crystal of GaAs with beryllium doping of 10^19.6 per cm³, thermally annealed at 725 °C following 900 °C growth at anion share 1 under hydrogen at 10^−1 bar | VASP (PBEsol) (remark: in holes, at the solubility limit) | log10 of the doping limit per cm³ 20.65
GaHf11N12 (P3m1) | r2SCAN meta-GGA | formation energy -1.77 eV per atom
cesium cerium nitride CsCe2N3 (P-3m1), (0001) facet | r2SCAN+rVV10 | surface energy 0.51 J/m²
magnesium cadmium chloride MgCd3Cl8 (R-3m) | r2SCAN meta-GGA | magnetic moment 0.00 μB per atom
yttrium gold antimonide YAuSb (F-43m) | r2SCAN+rVV10 | density 8.84 g/cm³ | energy above competing phases 205 meV/atom | cohesive energy 4.45 eV/atom | states at Fermi level 0.67 per eV per atom
Zr3In (Pm-3m) | DFT (PBE) | volume 22.4 Å³ per atom; vs observed: volume 22.18 Å³/atom (diffraction)
manganese aluminum carbide Mn3AlC (Pm-3m) | r2SCAN meta-GGA | magnetic moment 0.00 μB per atom; vs observed: saturation moment per atom 0.726 μB (powder, 77 K, Faraday balance)
LiAu(IO3)4 (P-1) | r2SCAN+rVV10 | hole self-trapping energy 0.67 eV | depth of the self-trapped hole's level 2.03 eV
SiC: 4H-SiC with 3 O added, structure 54a8da | Our DFT code (PBEsol) | energy from the start 0.92 eV
BaZnSi (P4/nmm), (001) surface | DFT (PBE) | work function 1.93 eV
lead actinium iodide PbAcI (P-3m1) | vdW-DF-cx | density 7.64 g/cm³ | energy above competing phases 178 meV/atom | states at Fermi level 0.38 per eV per atom
lanthanum palladium germanide LaPdGe (Pnma) | r2SCAN meta-GGA | volume 22.0 Å³ per atom
Si_(1−x)Ge_x (x = 5%) doped with 10^18.5 cm⁻³ B and grown at 900 °C | VASP (PBEsol) (remark: an upper limit) | log10 of the compensating charge per cm³ 12
CaCu4Al (Cmmm) | r2SCAN meta-GGA | density 5.80 g/cm³ | cohesive energy 3.76 eV/atom | states at Fermi level 0.461 per eV per atom
Rb2Rh3Pb5 (R-3m) | DFT (PBE) | magnetic moment 0.00 μB per atom
cobalt vanadium silicide Co2VSi (Fm-3m) | r2SCAN meta-GGA | theoretical band gap 0.00 eV